{"compound": "Cu2In4SbPSe4", "space_group": "C222", "method": "BEEF-vdW", "shear modulus (VRH average) [GPa]": 20.22, "Young's modulus (Voigt–Reuss–Hill average) [GPa]": 52.90, "Poisson's ratio from the Hill-averaged bulk and shear moduli": 0.308, "polycrystalline longitudinal sound velocity [km/s]": 3.739, "polycrystalline transverse sound velocity [km/s]": 1.969, "Debye temperature derived from elastic moduli [K]": 215.9}
{"compound": "Zr4Al7B", "space_group": "P-6m2", "method": "DFT-r2SCAN", "mean atomic volume [Å3/atom]": 17.2}
{"compound": "Li3NbS3Te", "space_group": "R3m", "method": "DFT-r2SCAN", "static relative permittivity": 4.3}
{"compound": "TiAu2", "space_group": "P4/nmm", "method": "vdW-DF-C09", "average DOS within approximately ±0.2 eV of the Fermi level [states/eV per atom]": 0.428}
{"compound": "YTaN2", "space_group": "R-3m", "method": "HSE12s+SOC", "average DOS within approximately ±0.2 eV of the Fermi level [states/eV per atom]": 0.270, "Fermi velocity averaged over the Fermi surface [10⁵ m/s]": 7.000}
{"compound": "VSi2", "space_group": "Fm-3m", "method": "mBEEF", "formation energy from the elements [eV/atom]": 0.37, "expt.": "VSi2 (P6422): formation enthalpy = -112.4 kJ/mol (powder, high-temperature calorimetry)"}
{"compound": "YRhPtPd", "space_group": "Pmmm", "method": "MACE-MPA-0 (machine-learned potential)", "formation energy from the elements [eV/atom]": -0.75}
{"compound": "3R-NbSe2", "method": "rVV10", "average DOS within approximately ±0.2 eV of the Fermi level [states/eV per atom]": 0.994, "Fermi velocity averaged over the Fermi surface [10⁵ m/s]": 2.236}
{"compound": "MgTaIr2", "space_group": "P4/mmm", "method": "DFT-PBEsol", "average DOS within approximately ±0.2 eV of the Fermi level [states/eV per atom]": 0.561, "Fermi velocity averaged over the Fermi surface [10⁵ m/s]": 5.881, "shear modulus (VRH average) [GPa]": 88.09, "Young's modulus (Voigt–Reuss–Hill average) [GPa]": 226.1, "elastic constant C11 [GPa]": 297.3, "elastic constant C12 [GPa]": 119.3}
{"compound": "V3Zn6AlGa2", "space_group": "C2/m", "method": "PET-OMat-S (machine-learned potential)", "formation energy from the elements [eV/atom]": -0.14}
{"compound": "orthorhombic LaLuO3", "system": "under biaxial strain of +1% in the (001) plane", "method": "DFT-PBEsol", "computed band gap Eg [eV]": 4.15, "expt.": "LaLuO3 (Pnma): optical gap = 5.6 eV (at an unstated temperature, on a single crystal)"}
{"compound": "Sc2AgSi2", "space_group": "P4/mbm", "method": "DFT (LDA)", "computed band gap Eg [eV]": 0.00}
{"compound": "LiGeNO", "space_group": "Pmmn", "method": "DFT-PBEsol", "mean atomic volume [Å3/atom]": 8.7}
{"compound": "NaBO2", "space_group": "Cmc21", "system": "-1.5% axial strain in the [010] direction", "method": "PET-OMat-S+D3(BJ) (machine-learned potential)", "remark": "doubtful: it relaxed to a cell whose proportions differ from the given one's by over 8%", "mean atomic volume [Å3/atom]": 12.9, "expt.": "unstrained NaBO2 (R-3c): volume = 11.08 Å³/atom (diffraction)"}
{"compound": "Ba2Ag2SeTeF2", "space_group": "P4mm", "method": "DFT-PBEsol", "static relative permittivity": 14.5}
{"compound": "B3P2Sb", "space_group": "Imm2", "system": "pressure: 2 GPa", "method": "PET-OMat-S (machine-learned potential)", "orientation-averaged phonon thermal conductivity at 300 K [W m⁻¹ K⁻¹]": 141.3, "isotropic average of the lattice thermal conductivity tensor at 300 K in the absence of isotopic disorder [W m⁻¹ K⁻¹]": 156.2}
{"compound": "Cd4HgO5", "space_group": "I4/m", "method": "DFT-PBEsol", "remark": "without LO-TO splitting", "highest Γ-point phonon frequency [cm-1]": 369}
{"compound": "ZrVNb2", "space_group": "Imm2", "method": "PBEsol+DMFT", "maximum dynamically screened moment of a d shell in the paramagnetic state [μ_B]": 1.377, "highest instantaneous on-site magnetic moment of the d electrons [μ_B]": 2.301, "quasiparticle mass enhancement 1/Z": 1.723}
{"compound": "Cd5Be3Se4Te4", "space_group": "R3m", "method": "DFT-PBEsol", "formation energy from the elements [eV/atom]": -0.38}
{"compound": "Mn2RuAl2Ga", "space_group": "I4mm", "method": "DFT-r2SCAN", "total magnetic moment per atom [μB/atom]": 1.05}
{"compound": "CuAgIn", "space_group": "Cc", "method": "DFT-PBEsol", "remark": "doubtful: the cell and its end members may not have kept one structure", "formation energy referenced to the C2/c phases of Ag2In and Cu2In [meV atom⁻¹]": 15.67}
{"compound": "Ti4Pt4Ge3Si", "space_group": "Pmm2", "method": "PET-OMat-S (machine-learned potential)", "lowest optical-branch frequency at the BZ center (negative for an imaginary mode) [cm-1]": 74.81, "orientation-averaged phonon thermal conductivity at 300 K [W m⁻¹ K⁻¹]": 18.92, "isotropic average of the lattice thermal conductivity tensor at 300 K in the absence of isotopic disorder [W m⁻¹ K⁻¹]": 19.29}
{"compound": "ZrHfS3Te", "space_group": "P3m1", "system": "under biaxial strain of +1% in the (0001) plane", "method": "r2SCAN+rVV10", "lattice strain perpendicular to the (0001) planes [%]": -0.659}
{"compound": "MgHgS2", "space_group": "R-3m", "method": "DFT-PBEsol", "formation energy from the elements [eV/atom]": -0.75}